First-principles data

formula, space group, system, theory, remark, result, experiment
strontium tin oxide (Sr₂SnO₄), No. 64, -, MACE-MPA-0+D3(BJ) (machine-learned potential), -, lowest Γ-point phonon frequency excluding acoustic modes (imaginary reported as negative) -34.60 cm^-1, -
2H-YCuO₂, No. 194, -0.8% strain applied along the [0001] axis, DFT (r2SCAN), -, "lowest Γ-point phonon frequency excluding acoustic modes (imaginary reported as negative) 35.14 cm^-1; orientationally averaged electronic relative permittivity εr,∞ 4.650; orientationally averaged refractive index in the long-wavelength limit 2.156; ne − no -0.162", -
MgNb2Ru3, P4/mmm, -, WC, "doubtful: the average over energy may be far from the value at the Fermi level itself, and can even change the other way", DOS near EF (about ±0.2 eV) 0.445 states/eV per atom, -
zirconium titanium sulfide (ZrTiS₄), No. 2, -, GFN1-xTB (tight binding), -, V/N 18.8 Å^3/atom, -
intermetallic SrCa₂LaNi, No. 123, -, MS1, -, V/N 36.9 Å^3/atom, -
scandium titanium niobium germanide (Sc₂TiNbGe₂), No. 115, -, DFT (PBEsol), -, lowest Γ-point phonon frequency excluding acoustic modes (imaginary reported as negative) 123.1 cm^-1; phonon contribution to the basal-plane electrical resistivity at 300 K 45.50 micro-ohm cm; e-ph resistivity at 300 K (I ∥ c) 79.45 micro-ohm cm; electron-phonon coupling strength λ 0.335; electronic mean free path at T = 300 K 3.309 nm, -
Bi2SiO5, Cmc21, -2% uniaxial strain along [100], DFT (r2SCAN), -, energy relative to the unstrained structure 1.743 meV per atom; applied uniaxial stress (σ > 0 for tension) -1.964 GPa, -
W₂SO₅, No. 99, biaxially strained by +0.5% in the (110) plane, DFT (PBEsol), doubtful: it relaxed to a cell whose proportions differ from the given one's by over 8%, lowest Γ-point phonon frequency excluding acoustic modes (imaginary reported as negative) -38.60 cm^-1, -
intermetallic Pd₆Pt₂Ag, No. 71, -, DFT (r2SCAN), -, ρ_calc 13.79 g/cm^3; mean NN distance 2.764 Å; a 3.914 Å; lattice parameter b 8.324 Å; c lattice constant 8.398 Å; Pt–neighbour distance averaged over the 12 closest atoms 2.776 Å, -
scandium indium yttrium nitride (Sc₂InYN₄), No. 99, -, hybrid DFT (HSE06), -, V/N 12.5 Å^3/atom, -
Sc₂BiSbSe₄Te₂, No. 8, -, rVV10, -, directional harmonic mean hole mass ⟨1/mh*⟩⁻¹ 0.322 m0, -
calcium strontium sulfide (CaSr₃S₄), No. 123, -, DFT-LDA, -, "second-order elastic constant C13 20.22 GPa; second-order elastic constant C33 141.7 GPa; second-order elastic constant C44 27.98 GPa; Hill-averaged Poisson ratio 0.239; speed of sound (longitudinal, polycrystalline) 5.564 km s⁻¹; isotropic aggregate VS 3.259 km s⁻¹", -
intermetallic CoPdAg₂In, No. 156, biaxially strained by +1.6% in the (0001) plane, PBEsol+SOC, -, magnetic moment 0.39 μB/atom, -
barium strontium calcium selenide (Ba₂SrCaSe₄), No. 65, -, LDA (VWN), doubtful: it includes the strain energy of another functional's geometry, ΔH_mix relative to Ba₃CaSe₄ (Cmmm) and Sr₃CaSe₄ (Cmmm) 35.36 meV per atom, -
mazorite (Ba₃P₂O₈), -, -, hybrid DFT (HSE06), -, calculated electronic band gap 7.00 eV, -
CsCl-type H₄NF, -, +3% shear deformation between [110] and [001], SCAN0, -, calculated electronic band gap 10.15 eV, -
InGa₃Te₃S, No. 156, -, HSE06+D3, -, calculated minimum direct band gap 1.308 eV, -
KTlI2, R3m, "+4.5% uniaxial strain along [11-20], other dimensions held", hybrid DFT (HSE06), -, calculated minimum direct band gap 3.621 eV; energy relative to the unstrained structure 4.568 meV per atom; applied uniaxial stress (σ > 0 for tension) 0.691 GPa, -
Na₂YBiTe₃Se, No. 6, biaxially strained by +1% in the (010) plane, DFT (PBEsol), -, total (electronic + ionic) dielectric constant 22.7, -
indium telluride (In₂Te), No. 12, -, DFT (PBEsol), -, V/N 29.4 Å^3/atom, -
CsKSb₂O₄, No. 5, -, AM05, doubtful: it relaxed to a cell whose proportions differ from the given one's by over 8%, calculated electronic band gap 2.34 eV, -
MgPtPd2, P4/mmm, -, rSCAN, doubtful: it includes the strain energy of another functional's geometry, enthalpy of formation -0.53 eV/atom, -
intermetallic Mg₃AgGa₂Al₃, No. 189, -, DFT (r2SCAN), -, phonon contribution to the basal-plane electrical resistivity at 300 K 11.38 micro-ohm cm; e-ph resistivity at 300 K (I ∥ c) 8.950 micro-ohm cm; electron-phonon coupling strength λ 0.392; electronic mean free path at T = 300 K 12.41 nm, -
BeMg₃Te₃S, No. 8, -, DFT (r2SCAN), -, average of the 4 shortest interatomic distances from the Mg site 2.712 Å, -
intermetallic Ni₂GaAl, No. 225, -, hybrid DFT (HSE06), -, DOS near EF (about ±0.2 eV) 0.295 states/eV per atom; average electron speed at the Fermi level 10.29 10⁵ m/s, -
lutetium aluminum silicide (LuAl₂Si₂), No. 164, biaxially strained by +1.6% in the (0001) plane, DFT (r2SCAN), -, εzz (z normal to the (0001) plane) -1.147 %, -
Zn₄STe₃, No. 160, -, evGW0@r2SCAN, -, calculated electronic band gap 1.71 eV, -
intermetallic CaPt₅, No. 191, -, MACE-MPA-0 (machine-learned potential), -, V/N 18.6 Å^3/atom, -
zinc indium gallium telluride (ZnInGaTe₄), No. 82, -, DFT (r2SCAN), -, calculated electronic band gap 1.43 eV, -
BaSeBr, No. 71, -, DFT (r2SCAN), -, "lowest Γ-point phonon frequency excluding acoustic modes (imaginary reported as negative) 46.19 cm^-1; orientationally averaged electronic relative permittivity εr,∞ 3.599; orientationally averaged refractive index in the long-wavelength limit 1.897", -
SiC, No. 65, biaxially strained by +1.6% in the (001) plane, rev-vdW-DF2, without LO-TO splitting, highest-frequency Γ mode without LO–TO splitting 1387 cm^-1, "unstrained SiC (3-layer polytype, F-43m): highest zone-centre phonon 795 cm⁻¹ (Raman)"
intermetallic TiNi₂, No. 63, -, HISS, doubtful; without LO-TO splitting, highest-frequency Γ mode without LO–TO splitting 310 cm^-1, -